DFT results

| crystal | space group | case | functional | theoretical band gap [eV] | experiment |
|---|---|---|---|---|---|
| ordered Ba0.25Sr0.75S | No. 221 | - | HSE | 3.23 | - |
| ordered In0.75Al0.25P | No. 156 | - | HSE | 1.98 | In0.75Al0.25P (alloy, P63mc): band gap 2.05 eV (nanostructure, 300 K, cathodoluminescence) |
| CsO3Cl | No. 160 | at the lattice parameters of RbO3Cl | HSE | 6.70 | - |
| AlBN2 | Cm | +1% biaxial strain in the (001) plane, other dimensions held | HSE06@PBE | 4.23 | - |
| half-Heusler TiCoSb | - | under biaxial strain of +2.4% in the (001) plane, other dimensions fixed | GGA-PBEsol | 0.95 | - |
| AlB2N2P | No. 156 | biaxially strained by +1.5% in the (0001) plane | PBE0 | 1.82 | - |
| Cu3Au-type InPt3 | - | - | GGA-PBE | 0.00 | band gap 0 eV (Cu3Au type, a metal, no gap) |
| Nb3Sb | No. 223 | -3.6% uniaxial deformation along [001], cell otherwise fixed | vdW-DF2 | 0.00 | unstrained Nb3Sb (Pm-3n): band gap 0 eV (a metal, no gap) |